Computed values

compound, symmetry, theory, result, observed
C14H12O4S, "Cc, no. 9", HSE06 hybrid DFT, calculated smallest valence-to-conduction band separation at the same k-point 3.56 eV; calculated energy gap including spin-orbit interaction 3.54 eV, -
BaScPuO6, "P-31c, no. 163", r2SCAN meta-GGA, energy above the ground-state hull 58 meV per atom; cohesive energy Ec 5.96 eV per atom; D_calc 5.80 g/cm3; formation enthalpy with spin-orbit coupling -3.105 eV per atom, -
Ag2BiAlSe4, "Pmn21, no. 31", HSE06 hybrid DFT, calculated smallest valence-to-conduction band separation at the same k-point 1.84 eV; calculated energy gap including spin-orbit interaction 1.21 eV; calculated minimum vertical band gap in the presence of SOC 1.38 eV, -
PmHBr2, "R3m, no. 160", r2SCAN+rVV10 shifted to the HSE06 gap, ordinary refractive index at 589 nm 2.18; index of refraction for c-polarized light (589 nm) 2.07, -
Sc5ZrRu6, "Immm, no. 71", r2SCAN meta-GGA, 3d-projected local density of states at the Fermi level per eV per scandium atom 0.40; 4d-projected local density of states at the Fermi level per eV per zirconium atom 0.44; 4d-projected local density of states at the Fermi level per eV per ruthenium atom 0.51, -
Sc4ZnGaO, "Cmcm, no. 63", r2SCAN meta-GGA, N(EF) 0.48 per eV per atom, -
Ag3Mg4Mo6O24, P-1, r2SCAN meta-GGA, distance between the nearest molybdenum and oxygen atoms 1.73 Å; distance between the nearest magnesium and oxygen atoms 2.01 Å; distance between the nearest silver and oxygen atoms 2.17 Å, -
Pd3Ag, "Pmm2, no. 25", r2SCAN meta-GGA, average QTAIM atomic volume of Pd 15.7 Å3; average QTAIM atomic volume of Ag 15.0 Å3, -
C19H11Cl2MnN3, "P-1, no. 2", r2SCAN+rVV10, energy separation to the next valence band of the same spin 0.01 eV; absolute energy difference between the majority- and minority-spin VBMs 1.09 eV, -
Sr2ZnRhO6, "R-3, no. 148", HSE06 hybrid DFT, calculated smallest valence-to-conduction band separation at the same k-point 1.17 eV, -
ZnPt3O8, R-3m, r2SCAN+rVV10, ε′(633 nm) 4.9; dielectric loss factor ε″ at 633 nm wavelength 2.5, -
ordered Ba0.25Sr0.75CoO3, "P1, no. 1", r2SCAN+U, average QTAIM atomic volume of Ba 21.8 Å3; average QTAIM atomic volume of Sr 16.7 Å3; average QTAIM atomic volume of Co 6.6 Å3; average QTAIM atomic volume of O 12.7 Å3, -
Zr4CuC2N, "R-3m, no. 166", r2SCAN meta-GGA, distance between the nearest zirconium and carbon atoms 2.30 Å; distance between the nearest zirconium and nitrogen atoms 2.34 Å; distance between the nearest zirconium and copper atoms 2.76 Å, -
BaCuSi4O10, "P4/ncc, no. 130", r2SCAN+U, volume 14 Å3/atom, volume 13.96 Å³/atom (diffraction)
Sr2Ru2Si2C, C2/m, r2SCAN meta-GGA, reflectivity at 450 nm 41 %; reflectivity at 550 nm 42 %; reflectivity at 633 nm 42 %; reflectivity at 650 nm 41 %, -
K6CdO4, "P63mc, no. 186", r2SCAN with spin–orbit coupling, hole-band spin splitting 10 meV; conduction-band spin splitting 0.00 meV, -